Computed values

hybrid DFT (HSE06) gives a P_Ga× center (site 5 of 6) in Ga₆AlP₆As [R3m] (calculated in a cell of 42 atoms) a calculated largest gap near EF of 0.646 eV and a calculated electronic gap between occupied and empty levels of 0.422 eV.
RS-DDH predicts that a Cl_O center (2-fold site) in glaserite-type Rb₃NaRu₂O₈ (substitution level 1/24) (remark: doubtful) has a calculated largest gap near EF of 3.709 eV and a calculated electronic gap between occupied and empty levels of 3.709 eV.
r2SCAN+D3(BJ)-ATM predicts that Sr₂HfPtO₆ [C2/m] has a calculated largest gap near EF of 2.236 eV and a calculated electronic gap between occupied and empty levels of 2.236 eV.
GW (G0W0 from r2SCAN) predicts that a Zn_Cu center in CuNbO₃ [P1̄] (substitution level 1/6) has a calculated largest gap near EF of 0.934 eV and a calculated electronic gap between occupied and empty levels of 0.934 eV. Experiment gives undoped CuNbO3 (C2/m) a band gap of 2.0 eV.